Simulation summary

We ran PET-MAD-S 1.6 (machine-learned potential) on Mg2CdZnS4 (I-42m) (+2.4% biaxial strain in the (001) plane, other dimensions held) and found that its E(ε) − E(0) is 10.46 meV atom⁻¹ and its mean in-plane stress (negative in compression) is 2.950 GPa.
When Sc2InAlN4 (R-3m) (+1.2% biaxial strain in the (0001) plane) is calculated with DFT (PBEsol), the strain perpendicular to the (0001) plane is -0.582 %.
We ran DFT (PBE) on delafossite AuAlO2 (R-3m) (at 1.5 GPa) (remark: doubtful) and found that its density of electronic states g(E) within roughly 0.2 eV on either side of the Fermi level is 0.053 states/eV per atom.
When Ag5InSn2 (Pmm2) is calculated with PBE+D3(BJ), the density of electronic states g(E) within roughly 0.2 eV on either side of the Fermi level is 0.288 states/eV per atom.
We ran HSE06@PBE on InAl3P4 (Pm) (at 1 GPa) and found that its computed Eg (direct) is 2.465 eV.
We ran DFT (PBE) on Cr2WMoN4 (Cm) and found that its lattice parameter along the a axis is 11.93 Å, its length of lattice vector b is 2.797 Å, its unit-cell parameter c is 4.842 Å, its ρ_calc is 9.882 g/cm^3, its average nearest-neighbor distance is 2.072 Å and its interaxial angle β in the conventional cell is 113.8 °.
We ran GW (G0W0 from PBE) on rutile MgF2 (P42/mnm) (+1.6% biaxial strain in the (001) plane, other dimensions held) and found that its computed Eg (direct) is 10.91 eV. In experiments on unstrained MgF2 (P42/mnm), the band gap is 12.4 eV (reflectance).
When NiSbTe4 (P2/m) is calculated with PET-OMat-S (machine-learned potential), the formation energy is -0.09 eV/atom.
We ran hybrid DFT (HSE06) on NaLiCl2 (P4/mmm) and found that its computed E_gap is 7.02 eV.
We ran r2SCAN+SOC on Pb2SnTiO6 (Fm-3m) (-0.75% biaxial strain in the (001) plane) and found that its electron band mass is 0.30 m_e.
When CoNiGe4 (R-3m) (+0.5% uniaxial strain along [0001]) is calculated with DFT (LDA), the density of electronic states g(E) within roughly 0.2 eV on either side of the Fermi level is 0.317 states/eV per atom, the E(ε) − E(0) is 0.161 meV atom⁻¹ and the uniaxial stress σ (positive in tension) is 0.635 GPa.
We ran SevenNet-l3i5 (machine-learned potential) on Sr2TiGeO6 (Fm-3m) and found that its volume is 11.8 Å³ per atom.